BEEF-vdW gives Zr5Sn3 (space group P6_3/mcm, No. 193) a formation energy of -0.53 eV/atom. When it is measured, the formation enthalpy is -570 kJ/mol.
BEEF-vdW predicts that MAX-phase Ti2AlN has an elastic constant C33 of 291 GPa, an elastic constant C44 of 128 GPa and an elastic constant C66 of 121 GPa.
HSE06+D3 predicts that cubic Cs2KMnF6 has a spin moment of Mn of 3.29 μB.
PBE0 gives Bi7O5F11 (space group C2) (remark: it relaxed far from the starting structure) a volume of 15.2 Å³/atom. As measured, it has a volume of 14.85 Å³/atom (293 K, diffraction).
SCAN gives orthorhombic KCN (space group Pmmn, No. 59) (remark: in the model cell's axes, which needn't be the real crystal's) an elastic constant C11 of 28.3 GPa, an elastic constant C12 of 3.4 GPa, an elastic constant C13 of 20.9 GPa, an elastic constant C33 of 42.9 GPa, an elastic constant C44 of 3.5 GPa and an elastic constant C66 of 4.6 GPa.
r2SCAN0 gives Pb7Bi4Se13 (space group C2/m) (on the r2SCAN+rVV10 structure) a computed band gap of 1.72 eV. Experiment gives Pb7Bi4Se13 (C2/m) a band gap of 0.29 eV (monoclinic).
GGA-PBE predicts that karrooite (MgTi2O5) (space group Cmcm, No. 63) has an elastic constant C33 of 240 GPa, an elastic constant C44 of 72.3 GPa and an elastic constant C66 of 51.6 GPa.
PBE+D3 predicts that NiSO4 (space group Cmcm, No. 63) (remark: D3 may have made this false) has a lattice constant a of 5.194 Å, a lattice constant b of 7.882 Å and a lattice constant c of 6.313 Å. In the lab, it shows a = 5.155, b = 7.842, c = 6.338 Å (diffraction, on the paper's own axes).
r2SCAN-L gives Tl6SeI4 (space group P4/mnc, No. 128) a volume of 39.6 Å³/atom. In experiments on Tl6SeI4 (P4/mnc), the volume is 37.04 Å³/atom (diffraction).
PBE0 gives Ga2Sn2S5 (space group Pna2_1, No. 33) (on the r2SCAN structure) a computed band gap of 2.97 eV. Experimentally, Ga2Sn2S5 (orthorhombic) has a band gap of 2.02 eV.
r2SCANh gives CsYTe3O8 (space group R-3, No. 148) (on the r2SCAN structure) a computed least direct gap of 4.62 eV.
r2SCAN meta-GGA predicts that rutile CrO2 has a spin moment of Cr of 1.84 μB.
optB86b-vdW gives CsSc(SeO3)2 (space group Pnma, No. 62) a lattice constant a of 17.519 Å, a lattice constant b of 5.656 Å and a lattice constant c of 6.867 Å. Measurements on it find a = 17.48, b = 5.604, c = 6.992 Å (298 K, diffraction, on the paper's own axes).
HSE06 hybrid DFT predicts that wurtzite BeO has a computed least direct gap of 9.64 eV. In experiments on BeO (P63mc), the band gap is 10.6 eV (wurtzite).
r2SCAN meta-GGA gives CsTa3O6(SeO3)2 (space group P-3m1, No. 164) a volume of 15.8 Å³/atom. Experimentally, CsTa3O6(SeO3)2 (P-3m1) has a volume of 15.47 Å³/atom (293 K, diffraction).
G0W0 from r2SCAN gives CdI2-type GeI2 (space group P-3m1, No. 164) (on the r2SCAN+rVV10 structure) a computed band gap of 2.87 eV. In the lab, GeI2 (P-3m1) shows a band gap of 2.59 eV (optical measurement).